DFT results

We ran r2SCAN+rVV10 on PbFeO4B [Pnma, No. 62] and found that its site magnetic moment (max.) is 3.81 μ_B, its magnetisation μ0M is 0.00 T and its magnetic energy difference ΔE = E_other − EFM (lowest-energy other order) is -78 meV per magnetic atom.
When tantalum molybdenum sulfide (TaMoS4) [Pm, No. 6] is calculated with r2SCAN+D4, the site magnetic moment (max.) is 0.25 μ_B, the magnetisation μ0M is 0.00 T and the magnetic energy difference ΔE = E_other − EFM (lowest-energy other order) is -13 meV per magnetic atom.
When Al24CoB7N32 [P1, No. 1] is calculated with DFT-r2SCAN (remark: the magnetic order is undecided), the site magnetic moment (max.) is 2.60 μ_B, the magnetisation μ0M is 0.07 T and the magnetic energy difference ΔE = E_other − EFM (lowest-energy other order) is 0.0 meV per magnetic atom.
When Pt7Sn8ReS8 [P1] is calculated with DFT-r2SCAN, the site magnetic moment (max.) is 1.30 μ_B, the magnetisation μ0M is 0.00 T and the magnetic energy difference ΔE = E_other − EFM (lowest-energy other order) is -46 meV per magnetic atom.
We ran DFT-r2SCAN on Zr2CoP [P21/m] and found that its site magnetic moment (max.) is 0.85 μ_B, its magnetisation μ0M is 0.00 T, its absolute DOS spin polarization at EF is 0.00 % and its magnetic energy difference ΔE = E_other − EFM (lowest-energy other order) is -13 meV per magnetic atom.
When chromium hafnium oxide (CrHf7O16) [P1, No. 1] is calculated with r2SCAN0 (remark: the magnetic order is undecided), the site magnetic moment (max.) is 1.69 μ_B, the magnetisation μ0M is 0.09 T and the magnetic energy difference ΔE = E_other − EFM (lowest-energy other order) is 0.0 meV per magnetic atom.
We ran DFT-r2SCAN on titanium indium oxide (Ti3InO) [Pm-3m, No. 221] (remark: the magnetic order is undecided) and found that its site magnetic moment (max.) is 0.63 μ_B, its magnetisation μ0M is 0.49 T, its absolute DOS spin polarization at EF is 15 % and its magnetic energy difference ΔE = E_other − EFM (lowest-energy other order) is 3 meV per magnetic atom.
We ran DFT-r2SCAN on Fe5GaAl4 [Pmmm] and found that its site magnetic moment (max.) is 2.29 μ_B, its magnetisation μ0M is 0.00 T, its absolute DOS spin polarization at EF is 0.00 % and its magnetic energy difference ΔE = E_other − EFM (lowest-energy other order) is -53 meV per magnetic atom.
When copper niobium oxide (Cu3Nb2O8) [P-1, No. 2] is calculated with DFT-r2SCAN (remark: the magnetic order is undecided), the site magnetic moment (max.) is 0.66 μ_B, the magnetisation μ0M is 0.08 T and the magnetic energy difference ΔE = E_other − EFM (lowest-energy other order) is -9 meV per magnetic atom. When Cu3Nb2O8 (P-1) is measured, the ordered moment is 0.69 μB (triclinic, polar helicoidal magnetic phase, powder, for Cu, 1.6 K).
When CoCu2HoBa2O7 [Pmc21, No. 26] is calculated with r2SCAN+U (remark: 4f moments left out), the site magnetic moment (max.) is 2.74 μ_B, the magnetisation μ0M is 0.00 T and the magnetic energy difference ΔE = E_other − EFM (lowest-energy other order) is -36.7 meV per magnetic atom.
When Mn2Pd4AlSn [P4/mmm] is calculated with DFT-r2SCAN (remark: the magnetic order is undecided), the site magnetic moment (max.) is 4.25 μ_B, the magnetisation μ0M is 0.00 T, the absolute DOS spin polarization at EF is 0.00 % and the magnetic energy difference ΔE = E_other − EFM (lowest-energy other order) is -4 meV per magnetic atom.
When lead chromium zirconium oxide (Pb16CrZr15O48) [P1, No. 1] is calculated with DFT-r2SCAN (remark: the magnetic order is undecided), the site magnetic moment (max.) is 1.62 μ_B, the magnetisation μ0M is 0.02 T and the magnetic energy difference ΔE = E_other − EFM (lowest-energy other order) is 0.0 meV per magnetic atom.
We ran DFT-r2SCAN on cadmium nickel oxide (CdNi4O8) [R-3m, No. 166] and found that its site magnetic moment (max.) is 1.62 μ_B, its magnetisation μ0M is 0.00 T, its absolute DOS spin polarization at EF is 0.00 % and its magnetic energy difference ΔE = E_other − EFM (lowest-energy other order) is -20 meV per magnetic atom.
We ran DFT-r2SCAN on TiW [Cmmm] (remark: the magnetic order is undecided) and found that its site magnetic moment (max.) is 0.10 μ_B, its magnetisation μ0M is 0.05 T, its absolute DOS spin polarization at EF is 3 % and its magnetic energy difference ΔE = E_other − EFM (lowest-energy other order) is 0.0 meV per magnetic atom.
When copper iodide (CuI3) [P-1, No. 2] is calculated with r2SCAN+rVV10, the site magnetic moment (max.) is 0.24 μ_B, the magnetisation μ0M is 0.00 T and the magnetic energy difference ΔE = E_other − EFM (lowest-energy other order) is -9 meV per magnetic atom.
When CsCl-type MnHg [Pm-3m] is calculated with DFT-r2SCAN, the site magnetic moment (max.) is 4.25 μ_B, the magnetisation μ0M is 0.00 T, the absolute DOS spin polarization at EF is 0.00 % and the magnetic energy difference ΔE = E_other − EFM (lowest-energy other order) is -56 meV per magnetic atom. When MnHg (Pm-3m) is measured, the ordered moment is 3.7 μB (powder, for Mn, neutron diffraction).
When magnesium cadmium iridium fluoride (Mg8CdIr7F48) [R-3, No. 148] is calculated with DFT-r2SCAN (remark: the magnetic order is undecided), the site magnetic moment (max.) is 0.64 μ_B, the magnetisation μ0M is 0.13 T, the absolute DOS spin polarization at EF is 100 % and the magnetic energy difference ΔE = E_other − EFM (lowest-energy other order) is 0.0 meV per magnetic atom.
We ran DFT-r2SCAN on Ta2Nb5Co6 intermetallic [R-3m, No. 166] and found that its site magnetic moment (max.) is 1.13 μ_B, its magnetisation μ0M is 0.00 T, its absolute DOS spin polarization at EF is 0.00 % and its magnetic energy difference ΔE = E_other − EFM (lowest-energy other order) is -6 meV per magnetic atom.
When V7Cr [I4/mmm] is calculated with DFT-r2SCAN (remark: the magnetic order is undecided), the site magnetic moment (max.) is 0.53 μ_B, the magnetisation μ0M is 0.00 T, the absolute DOS spin polarization at EF is 0.00 % and the magnetic energy difference ΔE = E_other − EFM (lowest-energy other order) is -1 meV per magnetic atom.
When Nd2Co2Ga intermetallic [Immm, No. 71] is calculated with DFT-r2SCAN (remark: 4f moments left out), the site magnetic moment (max.) is 1.55 μ_B, the magnetisation μ0M is 0.28 T, the absolute DOS spin polarization at EF is 8 % and the magnetic energy difference ΔE = E_other − EFM (lowest-energy other order) is 28 meV per magnetic atom.
When Fe3Ni4 intermetallic [I4/mmm, No. 139] is calculated with DFT-r2SCAN, the site magnetic moment (max.) is 2.96 μ_B, the magnetisation μ0M is 1.67 T, the absolute DOS spin polarization at EF is 62 % and the magnetic energy difference ΔE = E_other − EFM (lowest-energy other order) is 43 meV per magnetic atom.
When manganese gallium selenide (Mn2Ga2Se5) [P-3m1, No. 164] is calculated with r2SCAN+rVV10, the site magnetic moment (max.) is 4.32 μ_B, the magnetisation μ0M is 0.00 T and the magnetic energy difference ΔE = E_other − EFM (lowest-energy other order) is -46 meV per magnetic atom.
When Mg2NiIrO6 [R3] is calculated with r2SCAN+U, the site magnetic moment (max.) is 1.56 μ_B, the magnetisation μ0M is 0.11 T and the magnetic energy difference ΔE = E_other − EFM (lowest-energy other order) is -164 meV per magnetic atom.
We ran DFT-r2SCAN on Ta3Ce2O8Se2 [Pnnm, No. 58] (remark: the magnetic order is undecided) and found that its site magnetic moment (max.) is 0.95 μ_B and its magnetisation μ0M is 0.00 T.
When Hg2NpO4 [C2/c] is calculated with r2SCAN+rVV10, the site magnetic moment (max.) is 0.98 μ_B, the magnetisation μ0M is 0.00 T and the magnetic energy difference ΔE = E_other − EFM (lowest-energy other order) is -7 meV per magnetic atom.
When Co2MnAl [Fm-3m] is calculated with DFT-r2SCAN, the site magnetic moment (max.) is 2.85 μ_B, the magnetisation μ0M is 1.06 T, the absolute DOS spin polarization at EF is 39 % and the magnetic energy difference ΔE = E_other − EFM (lowest-energy other order) is 40 meV per magnetic atom. In experiments on Co2MnAl (Fm-3m), the saturation magnetisation is 0.988 T (bulk).
We ran r2SCAN+U on ScCrB2O6 [R-3, No. 148] (remark: the magnetic order is undecided) and found that its site magnetic moment (max.) is 2.48 μ_B, its magnetisation μ0M is 0.37 T and its magnetic energy difference ΔE = E_other − EFM (lowest-energy other order) is 0.0 meV per magnetic atom.
When MnFe6Al5 intermetallic [Cmmm, No. 65] is calculated with DFT-r2SCAN, the site magnetic moment (max.) is 3.16 μ_B, the magnetisation μ0M is 0.00 T, the absolute DOS spin polarization at EF is 0.00 % and the magnetic energy difference ΔE = E_other − EFM (lowest-energy other order) is -18 meV per magnetic atom.
When Sc5Co intermetallic [Cmcm, No. 63] is calculated with DFT-r2SCAN, the site magnetic moment (max.) is 1.14 μ_B, the magnetisation μ0M is 0.18 T, the absolute DOS spin polarization at EF is 53 % and the magnetic energy difference ΔE = E_other − EFM (lowest-energy other order) is 7 meV per magnetic atom.
When strontium yttrium iron oxide (Sr2YFe3O8) [P4/mmm, No. 123] is calculated with DFT-r2SCAN, the site magnetic moment (max.) is 3.68 μ_B, the magnetisation μ0M is 0.00 T and the magnetic energy difference ΔE = E_other − EFM (lowest-energy other order) is -342 meV per magnetic atom.
When Cr5Ga intermetallic [P-3m1, No. 164] is calculated with DFT-r2SCAN, the site magnetic moment (max.) is 2.61 μ_B, the magnetisation μ0M is 0.44 T and the absolute DOS spin polarization at EF is 100 %.
When TiNb4In intermetallic [Cmmm, No. 65] is calculated with DFT-r2SCAN (remark: the magnetic order is undecided), the site magnetic moment (max.) is 0.31 μ_B, the magnetisation μ0M is 0.00 T, the absolute DOS spin polarization at EF is 0.00 % and the magnetic energy difference ΔE = E_other − EFM (lowest-energy other order) is -2 meV per magnetic atom.